Calculated properties

Q: What does HSE06 give for Ba6MgO2Pb (#225) (under biaxial strain of +1% in the (001) plane)?
A: The volume per atom is 34 Å3/atom.

Q: What does r2SCAN give for CdPb2S3 (#38)?
A: The volume per atom is 25 Å3/atom.

Task: estimate the HSEsol result for MoAl5 (R32).
Answer: volume per atom 15 Å3/atom
Measurements on MoAl5 (R-3c) find a volume of 15.47 Å³/atom (diffraction).

Task: estimate the SevenNet-0 (machine-learned potential) result for Mo15Ta (#221) (under biaxial strain of +1% in the (001) plane).
Answer: volume per atom 16 Å3/atom

Q: What does r2SCAN give for YIn2BiTe4 (P2/m)?
A: The volume per atom is 34 Å3/atom.

Q: What does PBEsol give for Cu3La3Sb4 (#220) (pressurized to 4 GPa)?
A: The volume per atom is 22 Å3/atom.

Task: estimate the r2SCAN result for Co6NbNi3Ti2 (#160) (under biaxial strain of -0.5% in the (11-20) plane).
Answer: volume per atom 11 Å3/atom

Q: What does LDA give for BrCl2Li2Rb (#71) (under uniaxial strain of -1.6% in the [010] direction)?
A: The volume per atom is 22 Å3/atom.

Task: estimate the r2SCAN result for La7O12Y (#6) (under biaxial strain of +0.8% in the (001) plane).
Answer: volume per atom 16 Å3/atom

Task: estimate the PET-MAD-S 1.6+D3(BJ) (machine-learned potential) result for Al2Ga6S3Se5 (#156).
Answer: volume per atom 23 Å3/atom

Q: What does r2SCAN give for C2Mo3N2Nb (#166)?
A: The volume per atom is 11 Å3/atom.

Q: What does HSE06 give for CdMgO6Zn4 (#143) (under biaxial strain of -3% in the (0001) plane)?
A: The volume per atom is 12 Å3/atom.